DFT results

We ran PET-OMAD-S (machine-learned potential) on Ag$_2$CuClBr$_2$ (P3m1, No. 156) and found that its energy of formation is -0.31 eV/atom.
When Sn$_2$Pb$_3$SeTe$_4$ (Cm, No. 8) is calculated with MS2 (remark: doubtful: it includes the strain energy of another functional's geometry), the energy of formation is -0.34 eV/atom.
We ran DFT-PBEsol on ZrMn$_2$ intermetallic (Fd$\bar{3}$m, No. 227) and found that its energy of formation is -0.23 eV/atom. Experiment gives ZrMn2 (P63/mmc) a formation enthalpy of -66.6 kJ/mol, or -0.2301 eV/atom (high-temperature drop calorimetry).
We ran DFT-PBEsol on Hf$_4$C$_3$N (Pm$\bar{3}$m, No. 221) and found that its energy of formation is -1.28 eV/atom.
We ran DFT-PBE on In$_2$PAs (R3m, No. 160) (remark: doubtful: it includes the strain energy of another functional's geometry) and found that its energy of formation is -0.18 eV/atom.
When Ge2Bi2STe4 (Cm) is calculated with SCAN (remark: doubtful: it includes the strain energy of another functional's geometry), the energy of formation is -0.04 eV/atom.
When Li₂TiMoO₆ (#123) is calculated with DFT-PBE, the energy of formation is -2.23 eV/atom.
When stishovite (silicon(IV) oxide) (P4$_2$/mnm, No. 136) is calculated with DFT-r2SCAN (remark: doubtful: it includes the strain energy of another functional's geometry), the energy of formation is -2.80 eV/atom. Experimentally, it has a formation enthalpy of -874.4 kJ/mol (stishovite, 298 K).
We ran DFT (LDA) on Pb2ZrTiO6 (P4mm) and found that its energy of formation is -2.65 eV/atom.
When the iron zinc oxide FeZnO$_2$ (C2/m, No. 12) is calculated with DFT-PBE (remark: not the ground state; doubtful: it includes the strain energy of another functional's geometry), the energy of formation is -1.00 eV/atom.
We ran RPBE on GeSc2Te4 (Cccm) (remark: doubtful: it includes the strain energy of another functional's geometry) and found that its energy of formation is -0.79 eV/atom.
When SrBaHfSnO$_6$ (P4/mmm, No. 123) is calculated with MACE-MPA-0 (machine-learned potential), the energy of formation is -2.93 eV/atom.